Calculated properties

When Co2Rh (C2/m, #12) is calculated with r2SCAN meta-GGA, the volume is 12.1 Å³ per atom. When MgNpS3 (P21/m) is calculated with r2SCAN meta-GGA, the volume is 21.0 Å³ per atom. We ran r2SCAN meta-GGA on Ti2Ru3Si (Cmmm, #65) and found that its volume is 13.7 Å³ per atom. We ran r2SCAN meta-GGA on ScPt5Ge (P4/mmm, #123) and found that its volume is 16.1 Å³ per atom. We ran r2SCAN meta-GGA on WBe12 (I4/mmm) and found that its volume is 8.3 Å³ per atom. When RbEr2Cu3S5 (Cmcm, #63) is calculated with r2SCAN meta-GGA, the volume is 20.1 Å³ per atom. In experiments on RbEr2Cu3S5 (Cmcm), the volume is 20.28 Å³/atom (diffraction). When SrLaCuSe3 (P2_1/m, #11) is calculated with r2SCAN+rVV10, the volume is 27.2 Å³ per atom. When Fr2La6N2Te7 (C2/m, #12) is calculated with r2SCAN+rVV10, the volume is 37.6 Å³ per atom.